Simulation summary

- TaZrYLu (#25), at 4 GPa: SevenNet-l3i5 (machine-learned potential) cell volume per atom 24 Å³ per atom
- LuTaO4 (lutetium tantalate) (#115): SevenNet-l3i5 (machine-learned potential) cell volume per atom 11 Å³ per atom [observed: LuTaO4 (P2/c): volume 11.92 Å³/atom (diffraction)]
- ordered Mo0.5W0.5Se2 (#164), +2.4% uniaxial deformation along [11-20]: PBE+D3(BJ) cell volume per atom 20 Å³ per atom
- monoclinic lithium metazirconate (#15), ε_biax = -3% in the (001) plane: rigid-ion Morse (force field) cell volume per atom 10 Å³ per atom
- InSb (indium(III) antimonide), +1.2% uniaxial deformation along [111]: PBEsol cell volume per atom 35 Å³ per atom [observed: unstrained InSb (F-43m): volume 34.12 Å³/atom (diffraction)]
- WN2 (Fd-3m), +3% uniaxial strain along [001]: PBEsol cell volume per atom 26 Å³ per atom [observed: unstrained WN2 (R-3m): volume 13.18 Å³/atom (diffraction)]
- PtCo3GeSi3 (#6): PBEsol cell volume per atom 13 Å³ per atom
- Si3CO8 (#5), ε_biax = -1.5% in the (001) plane: MACE-MPA-0 (machine-learned potential) cell volume per atom 12 Å³ per atom